Computed values

- NaNCO (space group #160), (0001) in-plane biaxial strain of +0.75%: DFT (r2SCAN) length of lattice vector a 3.588 angstrom, unit cell dimension c 15.02 angstrom, crystal density 1.934 g/cm^3, mean NN distance 1.505 angstrom, shortest N–X distance (X in the first shell) 1.186 angstrom, maximum first-shell bond length around nitrogen 1.186 angstrom [experiment: unstrained NaNCO (F5_1 type, R3m): density = 1.937 g/cm³; unstrained NaNCO (R3m): a = 3.576, c = 15.1 Å]
- Hf2RuC (space group P63/mmc), on the lattice of Ti2RuC: DFT-PBE electronic density of states near the Fermi level (within about 0.2 eV) 0.491 states/eV per atom
- gallium(III) phosphide: PET-OMAD-S (machine-learned potential) bulk elastic modulus 78 GPa [experiment: bulk modulus = 89 GPa (cubic)]
- Heusler ScPd₂Al (space group #225), lattice fixed to that of ScPd₂Ga: DFT-PBEsol lowest Γ-point phonon frequency excluding acoustic modes (imaginary reported as negative) 102.9 cm⁻¹
- BeZnSeTe (space group #156): DFT (LDA) formation energy -0.53 eV per atom
- D022-TiGa₃, (001) in-plane biaxial strain of +1%: DFT (r2SCAN) atomic volume 15.7 Å3/atom [experiment: unstrained TiGa3 (I4/mmm): volume = 15.67 Å³/atom (diffraction)]
- Cu3Au-type Pt₃In, (001) in-plane biaxial strain of -0.5%: DFT-PBEsol electronic density of states near the Fermi level (within about 0.2 eV) 0.736 states/eV per atom, ⟨vF⟩ 3.980 10⁵ m/s, ħω_p (directional average) 4.967 eV, in-plane Drude plasma frequency 5.025 eV, c-axis Drude plasma frequency 4.849 eV, orientationally averaged ρλ figure of merit 9.437 10⁻¹⁶ Ω m²
- brucite MgH₂O₂, +1% uniaxial strain parallel to [112̄0]: PET-OMat-S+D3(BJ) (machine-learned potential) strain energy 0.342 meV atom⁻¹, tension-positive uniaxial stress 1.433 GPa
- SnSiO4 (space group I-4), -2.4% uniaxial strain along [001]: DFT (r2SCAN) atomic volume 17.8 Å3/atom
- HfNb3N4 (space group P-6m2), on the lattice of HfZr3N4: DFT-PBEsol mean NN distance 2.261 angstrom, average of the 6 shortest interatomic distances from the Nb site 2.264 angstrom
- 3C-SiC (space group F-43m): DFT (LDA) electron band mass 0.29 m_0 [experiment: electron mass = 0.31 m_e (zincblende)]
- D022 titanium trialuminide (space group #139), +1.6% uniaxial strain parallel to [001]: EAM (force field) (remark: doubtful: it relaxed to a cell whose proportions differ from the given one's by over 8%) lowest Γ-point phonon frequency excluding acoustic modes (imaginary reported as negative) 217.2 cm⁻¹
- alpha-boron (space group #166), (0001) in-plane biaxial strain of -1%: r²SCAN+rVV10 (remark: doubtful) electron band mass 0.95 m_0 [experiment: unstrained B (β-rhombohedral, R-3m): electron mass = 4.5 m_e]
- 2H-indium(III) arsenide: DFT-PBE atomic volume 29.6 Å3/atom [experiment: InAs (F-43m): volume = 27.79 Å³/atom (diffraction)]
- AlGaP₂ (space group #115): HSE06+D3(BJ) (remark: doubtful: it includes the strain energy of another functional's geometry) energy relative to the composition-weighted average of AlP and GaP in their F4̄3m forms 2.913 meV atom⁻¹
- rock-salt TiC (space group Fm-3m): DFT-PBEsol bulk elastic modulus 269 GPa [experiment: bulk modulus = 242 GPa (cubic, polycrystal, 293 K)]
- body-centered cubic vanadium, +1% uniaxial strain parallel to [001]: DFT-PBEsol in-plane ρ0 × λ (⊥ c) 3.376 10⁻¹⁶ Ω m², c-axis resistivity–mean free path product 3.425 10⁻¹⁶ Ω m², strain energy 0.549 meV atom⁻¹, tension-positive uniaxial stress 1.575 GPa
- boron nitride (space group #187), (0001) in-plane biaxial strain of +1.5%: GFN1-xTB (tight binding) theoretical band gap 3.85 eV [experiment: unstrained BN (P-6m2): optical gap = 6.04 eV (deep-UV cryogenic micro-photoluminescence of the exciton)]
- rock-salt barium sulphide, (001) in-plane biaxial strain of +1%: GLLB-SC theoretical band gap 4.41 eV [experiment: unstrained BaS (Fm-3m): band gap = 4.0 eV]
- delafossite copper gallium oxide: DFT-PBEsol lowest Γ-point phonon frequency excluding acoustic modes (imaginary reported as negative) 130.6 cm⁻¹, mean phonon thermal conductivity κph at a temperature of 300 K 28.45 W/mK, lattice thermal conductivity perpendicular to the c axis at 300 K 21.94 W/mK, direction-averaged lattice contribution to the thermal conductivity at 300 K with every element isotopically pure 28.92 W/mK
- cesium iodide (space group #225): DFT-PBEsol length of lattice vector a 7.646 angstrom, crystal density 3.861 g/cm^3, mean NN distance 3.823 angstrom [experiment: a = 7.66 Å (β, rock-salt); CsI (cubic, Pm-3m): density = 4.51 g/cm³ (298 K)]
- KAg₃Br₄ (space group #221): DFT-PBEsol (remark: doubtful: the cell and its end members may not have kept one structure) energy relative to the composition-weighted average of AgBr and KBr in their Fm3̄m forms 80.00 meV atom⁻¹
- CsCl-type RhMg: rev-vdW-DF2 ħω_p (directional average) 6.940 eV, orientationally averaged ρλ figure of merit 7.789 10⁻¹⁶ Ω m²
- Li₂BrCl (space group #123): DFT-PBEsol atomic volume 18.1 Å3/atom
- Zr₂NbCN₂ (space group #107): DFT-PBEsol crystal density 7.497 g/cm^3, mean NN distance 2.229 angstrom, length of lattice vector a 3.203 angstrom, unit cell dimension c 13.61 angstrom, average of the 6 shortest interatomic distances from the Zr site 2.272 angstrom
- LiPN₂ (space group #122), at 10 GPa: DFT-PBEsol ΔV/V0 -6.123 %
- BeZnS₂ (space group #115): DFT-PBE harmonic average of the effective mass of holes over crystal directions 0.451 m_0, Hill-averaged shear modulus GH 45.76 GPa, VRH Young's modulus 115.4 GPa, C11 148.4 GPa, C12 30.20 GPa
- LaCu₂ (space group #191), +2.4% [0001] uniaxial strain, lateral dimensions fixed: DFT (r2SCAN) electronic density of states near the Fermi level (within about 0.2 eV) 0.600 states/eV per atom, ⟨vF⟩ 5.559 10⁵ m/s, ħω_p (directional average) 5.168 eV, in-plane Drude plasma frequency 5.560 eV, c-axis Drude plasma frequency 4.275 eV, orientationally averaged ρλ figure of merit 11.55 10⁻¹⁶ Ω m²
- NbTaMo₂ (space group #225): DFT-PBEsol formation energy -0.16 eV per atom
- TaVGe (space group #156): PET-MAD-S 1.6 (machine-learned potential) C44 73.94 GPa, νH 0.368, vL (polycrystal) 4.696 km s⁻¹, isotropic aggregate VS 2.144 km s⁻¹, ΘD (elastic) 284.7 K
- ScAlGaN₃ (space group #156): SCAN electron band mass 0.50 m_0
- fluorite-type strontium chloride, at 3 GPa: DFT-PBEsol atomic volume 25.8 Å3/atom [experiment: SrCl2 (Fm-3m) at ambient pressure: volume = 28.23 Å³/atom (diffraction)]